- Na3As-type Na3P: DFT-PBEsol volume 23.1 Å³ per atom; vs experiment: volume 23.32 Å³/atom (165 K, diffraction)
- YTaO4 in P21/c, no. 14: MACE-MPA-0 (machine-learned potential) volume 13.5 Å³ per atom; vs experiment: YTaO4 (P2/c): volume 12.25 Å³/atom (diffraction)
- ordered CdS0.5Te0.5 in P3m1, no. 156: Stillinger-Weber (force field) volume 29.1 Å³ per atom
- rhombohedral Sb in R-3m: DFT (LDA) volume 29.7 Å³ per atom; vs experiment: volume 29.99 Å³/atom (78 K, diffraction)
- ordered In0.8Ga0.2As in Imm2, no. 44: SevenNet-0 (machine-learned potential) volume 28.4 Å³ per atom
- SiC3 in P-4m2, no. 115: DFT-PBEsol volume 7.9 Å³ per atom
- ordered NiS0.5Se0.5 in P-6m2, no. 187: PET-OMat-S (machine-learned potential) volume 14.4 Å³ per atom
- zinc-blende GaN in F-43m: DFT-PBEsol volume 11.4 Å³ per atom; vs experiment: GaN (P63mc): volume 11.52 Å³/atom (diffraction)
- Ge2Bi2SeSTe3 in Cm, no. 8: DFT-PBEsol volume 28.9 Å³ per atom
- MgSn3Se4 in Pm-3m, no. 221: MACE-MPA-0 (machine-learned potential) volume 26.2 Å³ per atom
- CuPt-ordered In2SbAs in R3m: MACE-MPA-0+D3(BJ) (machine-learned potential) volume 31.7 Å³ per atom
- ordered Hf0.5Ti0.5O2 in C2/m, no. 12: MACE-MPA-0 (machine-learned potential) volume 13.0 Å³ per atom
- ordered MoS0.5Te1.5 in Pmc21, no. 26: rev-vdW-DF2 volume 23.7 Å³ per atom
- Cs2PbSnCl6 in P4/mmm: PET-OMat-S (machine-learned potential) volume 36.8 Å³ per atom
- InGa2AlSbAs3 in Cm, no. 8: PET-OMAD-S (machine-learned potential) volume 25.5 Å³ per atom
- L10 CoPt in P4/mmm, no. 123: DFT-PBE volume 13.5 Å³ per atom; vs experiment: volume 13.34 Å³/atom (diffraction)
- ordered In0.25Al0.75 in Pmmm, no. 47: PET-OMat-S (machine-learned potential) volume 19.5 Å³ per atom
- ordered AlP0.2As0.8 in R3m, no. 160: DFT-PBE volume 23.0 Å³ per atom
- cubic BaSnO3: r²SCAN+D3(BJ) volume 14.0 Å³ per atom; vs experiment: volume 13.87 Å³/atom (diffraction)
- KFeSe2 in C2/c: PET-OMat-S (machine-learned potential) (remark: not the ground state) volume 27.9 Å³ per atom
- α-MoO3 in Pnma, no. 62: vdW-DF-C09 volume 12.3 Å³ per atom; vs experiment: volume 12.69 Å³/atom (diffraction)
- Hf2TaNbWC5 in Cm, no. 8: PET-OMat-S (machine-learned potential) volume 11.6 Å³ per atom
- wurtzite SiC: PET-OMat-S (machine-learned potential) volume 10.5 Å³ per atom; vs experiment: volume 10.34 Å³/atom (diffraction)
- In3P2As in Imm2, no. 44: DFT-PBE volume 27.3 Å³ per atom